r2SCAN meta-GGA run on Mn3As2 [P-3m1, no. 164] finished: net spin moment = 0.00 μB per atom; vs measured: Mn3As2 (C2/m): saturation moment per atom 0.1938 μB (magnetometry)
r²SCAN+rVV10 run on MgSnO [Pmma, no. 51] finished: net spin moment = 0.00 μB per atom
r2SCAN meta-GGA run on In2GeO2 [Immm, no. 71] finished: net spin moment = 0.00 μB per atom
r2SCAN meta-GGA run on ZnHfO3 [Pca21, no. 29] finished: net spin moment = 0.00 μB per atom
r2SCAN meta-GGA run on Zn2Sc2O5 [Pnnm, no. 58] finished: net spin moment = 0.00 μB per atom
r²SCAN+rVV10 run on NiFe2Se3 [Cmme, no. 67] finished: net spin moment = 0.17 μB per atom
r2SCAN meta-GGA run on ScRhCu2 [F-43m, no. 216] finished: net spin moment = 0.00 μB per atom
r2SCAN meta-GGA run on Mo3Re2C4 [P63/mmc, no. 194] finished: net spin moment = 0.00 μB per atom
r2SCAN meta-GGA run on LiMnCoSb [F-43m] finished: net spin moment = 1.00 μB per atom
r2SCAN meta-GGA run on SrZnBeN2 [Fmmm, no. 69] finished: net spin moment = 0.00 μB per atom
r2SCAN meta-GGA run on Zn3GeO5 [P21/c, no. 14] finished: net spin moment = 0.00 μB per atom
r2SCAN meta-GGA run on YRuVO6 [P21/c, no. 14] finished: net spin moment = 0.00 μB per atom